First-principles data

Crystal & Symmetry & System & Method & Remark & Result & measured \\
\hline
InAgTe$_2$ & I-42m & - & r2SCAN & - & unit cell dimension a 6.361 Å; c lattice constant 13.87 Å; ρ 5.654 g/cm3; mean nearest-neighbour distance 2.685 Å; shortest In–neighbor distance in the first coordination shell 2.858 Å; distance from In to its farthest first-shell neighbor 2.858 Å & InAgTe2 (chalcopyrite, I-42d): density 6.12 g/cm³ (X-ray) \\
KClF$_6$ & R-3 & - & PBEsol & doubtful & average electron effective mass 3.00 m₀ & - \\
B$_3$PAsSb & Cm & -0.8% [100] uniaxial strain & r2SCAN & without LO-TO splitting & highest optical phonon frequency at Γ 773 cm⁻¹ & - \\
ZnMg$_3$Se$_2$Te$_2$ & R3m & - & PBEsol & without LO-TO splitting & highest optical phonon frequency at Γ 313 cm⁻¹ & - \\
Al$_4$PNSb$_2$ & P-4m2 & - & PBEsol & - & compression modulus 75 GPa & - \\
CdFr$_2$H$_4$ & I4/mmm & sheared by +3.6% between the [001] and [110] axes & HSE06 & - & mean nearest-neighbour distance 2.352 Å; shortest H–neighbor distance in the first coordination shell 1.927 Å; distance from H to its farthest first-shell neighbor 2.242 Å & - \\
MgIr3 & Imm2 & at 3 GPa & PBEsol & - & lowest optical-branch frequency at the BZ center (negative for an imaginary mode) 122.9 cm⁻¹ & - \\
Mg5Zn & P-62m & - & r2SCAN & - & unit cell dimension a 5.374 Å; c lattice constant 4.959 Å; ρ 2.502 g/cm3; mean nearest-neighbour distance 3.025 Å & - \\
Ga4PAs2Sb & I-4 & - & WC & - & formation energy from the elements -0.26 eV atom⁻¹ & - \\
Ge$_3$Se$_5$O & P1 & - & HSE06 & - & maximum phonon frequency at Γ (simulation cell) 786.4 cm⁻¹; formation energy referenced to the P3121 phases of GeO$_2$ and GeSe$_2$ 52.70 meV per atom & - \\
Sc$_3$In$_2$P$_4$N & Cm & - & HSE12s & - & near-Fermi-level density of states (DOS, window half-width ≈ 0.4 eV) 0.119 states/eV per atom & - \\
α-quartz SiO$_2$ & P3$_2$21 & sheared by +4.5% between the [1-100] and [0001] axes & r2SCAN & without LO-TO splitting & highest optical phonon frequency at Γ 1178 cm⁻¹ & unstrained SiO2 (P3221): highest zone-centre phonon 1157 cm⁻¹ (1.5 K, infrared reflectivity fit) \\
Hg$_5$S$_2$Se$_2$Te & R3m & - & PET-OMat-S+D3(BJ) (machine-learned potential) & - & modulus of rigidity (Hill average) 12.84 GPa; modulus of elasticity (Hill average) 35.30 GPa; C11 63.57 GPa; C12 39.52 GPa; C13 34.33 GPa; C33 78.98 GPa & - \\
Nb5Ru & P4/mmm & +1.6% uniaxial strain along [100] & WC & - & near-Fermi-level density of states (DOS, window half-width ≈ 0.2 eV) 0.801 states/eV per atom & - \\
YCuGa2Al4 & P4/mmm & - & HSE06 & - & near-Fermi-level density of states (DOS, window half-width ≈ 0.2 eV) 0.227 states/eV per atom & - \\
HgLi$_2$SiSe$_4$ & I-42m & - & HSE06 & - & calculated smallest valence-to-conduction band gap at the same k-point 2.300 eV & - \\